Simulation summary

formula  symmetry  system  method  remark  result  measured
GeVO4  I41md  -  r2SCAN+U  -  net magnetic moment 0.0 μB per atom  -
Mg16Hf7NbO32  C2/m, no. 12  -  DFT (r2SCAN)  the magnetic order is undecided  largest atomic moment 0.45 μB; magnetisation 0.02 T; lead of parallel spins over the best other order 0.0 meV per magnetic atom  -
MgMoO4  I41/a  -  hybrid DFT (HSE06)  -  computed band gap 3.9 eV  MgMoO4 (C2/m): optical gap = 4.97 eV (the energy at which the edge's Urbach tails converge, from 100 to 500 K, by optical absorption, on a single crystal)
Y24Al7IrO48  P1  -  DFT (r2SCAN)  -  shear modulus 68 GPa; Young's modulus 177 GPa  -
Be8CoAl8Si7N24  P1  -  DFT (r2SCAN)  -  density 3.34 g/cm³; energy above competing phases 87 meV/atom; cohesive energy 5.72 eV/atom  -
YMgGe  P-62m, no. 189  -  DFT (r2SCAN)  -  largest atomic moment 0.27 μB; magnetisation 0.16 T; size of the spin polarisation at Fermi level 11 %  -
rock-salt LuBi  Fm-3m  -  r2SCANh  -  volume 30 Å³ per atom  -
Cs2MnCl6  Fm-3m, no. 225  -  r2SCAN+U+rVV10  -  largest atomic moment 3.17 μB; magnetisation 0.00 T; lead of parallel spins over the best other order -2 meV per magnetic atom  -
C3S2  Cmce, no. 64  B_C  the study of a defect (r2SCAN+rVV10, against HSE06's band edges)  -  defect's formation energy in mid-gap, under the growth that favours it 1.15 eV  -
Fe2Ni8Ge(51-1) surface  C2/m, no. 12  -  DFT (r2SCAN)  -  work function 4.9 eV  -
Nb3B2  P4/mbm  -  DFT (r2SCAN)  -  elongation of the equilibrium shape 1; flatness of the equilibrium shape 1.039; share of the equilibrium shape on its main form of face 36 %; mean surface energy of the equilibrium shape 3.13 J/m²; formation energy of a 5 nm particle -0.404 eV per atom; sphericity of the equilibrium shape 0.96  -
RbInTe  Pnma  -  rev-vdW-DF2  -  density 4.60 g/cm³; energy above competing phases 66 meV/atom  -
Zr5BN4  C2/m, no. 12  -  DFT (r2SCAN)  -  shear modulus 164 GPa; Young's modulus 400 GPa  -
ScZrMnCo3  R3m  -  DFT (r2SCAN)  -  energy of the cheapest swap of two unlike atoms -0.03 eV  -
SrPt2Al3  C2/m  (11-3) surface  the study of adsorption in HSE06+D4 (starting from r2SCAN's structures)  -  adsorption energy of Cl by HSE06+D4 -2.16 eV; adsorption energy of OH by HSE06+D4 -1.97 eV; adsorption energy of Cl less that of OH by HSE06+D4 -0.19 eV  -
BaGa2B2O7  Cmcm, no. 63  -  PBEsol ΔSCF, scaled to measurement  -  estimated energy of Ce³⁺'s lowest 4f-5d absorption 4.28 eV  -